DFT results

Hf2ReS3Te3 in P3m1 | r²SCAN+rVV10 | DOS within ~0.2 eV of EF 0.388 states/eV per atom
ZrRuS in F-43m, #216 | hybrid DFT (HSE06) | calculated band gap 0.70 eV
Mg2KInS4 in I-42m, #121 | DFT (r2SCAN) | calculated band gap 2.94 eV
Ag5Sn in C2, #5, -3% biaxial strain in the (100) plane | LDA (VWN) | DOS within ~0.2 eV of EF 0.270 states/eV per atom
Zn2Ge2P3Sb in C2, on the lattice of Zn2Ge2P3As | DFT (r2SCAN) | average nearest-neighbor distance ⟨dNN⟩ 2.337 Å | ⟨dNN⟩ (Sb site, 4-fold coordination) 2.542 Å
Al3B2As5 in R3m, #160, on the lattice of Al3B2P5 | TASK | calculated band gap 1.27 eV
PtNi3O6 in R3 | DFT (r2SCAN) | lowest Γ-point phonon frequency excluding acoustic modes (imaginary reported as negative) 183.1 1/cm
AlB4N5 in Imm2, #44, at 12 GPa | PET-OMat-S (machine-learned potential) | mean atomic volume 6.5 Å^3/atom
GaNbO4 in I-4, #82 | MACE-MPA-0+D3(BJ) (machine-learned potential) | mean atomic volume 22.6 Å^3/atom [experiment: GaNbO4 (C2): volume 12.59 Å³/atom (diffraction)]
MnPbF6 in P-1, #2, on the lattice of MnSnF6 | HISS | magnetization M 0.00 μ_B/atom
CaZnAg4 in F-43m | DFT (r2SCAN) | enthalpy of formation -0.10 eV/atom
SrMgZn2Ge2 in P-3m1, #164, -2.4% biaxial strain in the (0001) plane, other dimensions held | hybrid DFT (HSE06) | DOS within ~0.2 eV of EF 0.094 states/eV per atom | strain energy Es 14.44 meV atom⁻¹ | average of the two in-plane principal stresses (tension taken as positive) -4.860 GPa
AlP in P42/mnm | TASK | calculated band gap 2.77 eV [experiment: AlP (F-43m): band gap 2.52 eV]
MgVPO2F8 in Cm, #8 | HSE06+D3(BJ) (remark: doubtful: the cell is unstable against strain in DFT) | G_Hill 8.29 GPa | Young's modulus E in the Hill approximation 21.68 GPa | VRH Poisson's ratio 0.308
KNa2VO4 in I-42m, #121 | LDA+U (remark: without LO-TO splitting) | highest phonon wavenumber at q = 0 (without LO–TO splitting) 833 1/cm
YPd2Ge2 in I4/mmm, #139 | RPA@r²SCAN | enthalpy of formation -0.83 eV/atom
KAg3SnSe4 in P-43m, #215 | hybrid DFT (HSE06) | electron effective mass m* 0.28 m_0
ordered Mg0.6Zn0.4Te in I-4m2, #119, +2.25% uniaxial strain along [001], other dimensions held | DFT-PBEsol | strain energy Es 2.728 meV atom⁻¹ | stress along the uniaxial loading direction (positive for tension) 1.240 GPa
Cs3AuC4N4 in R3c | evGW@r²SCAN | calculated band gap 7.05 eV
LuTaSe4 in P2/c, #13 | DFT-PBEsol | mean atomic volume 23.6 Å^3/atom
β-cristobalite-type GeO2 in I-42d, #122, +1.2% uniaxial strain along [001] | r²SCAN-L | strain energy Es 0.117 meV atom⁻¹ | stress along the uniaxial loading direction (positive for tension) 0.308 GPa
Na2TaSBr5 in I4mm, #107 | PET-OMat-S+D3(BJ) (machine-learned potential) | enthalpy of formation -1.32 eV/atom
ilmenite-type NaMnCl3, -1.5% biaxial strain in the (11-20) plane | PBEsol+DMFT | maximum dynamically screened moment of a d shell in the paramagnetic state 4.878 μ_B | maximum instantaneous local moment of a d shell 4.890 μ_B
ferroelectric LiNbO3 | DFT (r2SCAN) (remark: without LO-TO splitting) | highest phonon wavenumber at q = 0 (without LO–TO splitting) 889 1/cm [experiment: LiNbO3 (R-3): highest zone-centre phonon 738 cm⁻¹ (powder, Raman scattering)]
FrFeF6 in R-3m, #166 | B3LYP (remark: without LO-TO splitting) | highest phonon wavenumber at q = 0 (without LO–TO splitting) 667 1/cm
Sc6Ag4AlIn in I4/mmm, on the lattice of Sc6Cu4AlIn | DFT-PBEsol | DOS within ~0.4 eV of EF 0.820 states/eV per atom
TiTa2W3 in P2/m | MACE-MPA-0 (machine-learned potential) | bulk modulus 256 GPa
ordered Hf0.75Ti0.25C in Pmmm, #47 | PBEsol+DMFT | maximum dynamically screened moment of a d shell in the paramagnetic state 0.000 μ_B | maximum instantaneous local moment of a d shell 1.472 μ_B | quasiparticle mass renormalisation 1.013
Ru2CuAl3 in P4/mmm, #123 | hybrid DFT (HSE06) (remark: without LO-TO splitting) | highest phonon wavenumber at q = 0 (without LO–TO splitting) 414 1/cm
Nb2Mo2SSe7 in P3m1 | GFN1-xTB (tight binding) (remark: doubtful: it relaxed to a cell whose proportions differ from the given one's by over 8%) | DOS within ~0.4 eV of EF 0.574 states/eV per atom
PtSi in P4/nmm, #129 | DFT-PBEsol | lowest Γ-point phonon frequency excluding acoustic modes (imaginary reported as negative) 99.28 1/cm
BaP in P-6m2 | revPBE0 | calculated lowest direct bandgap 1.988 eV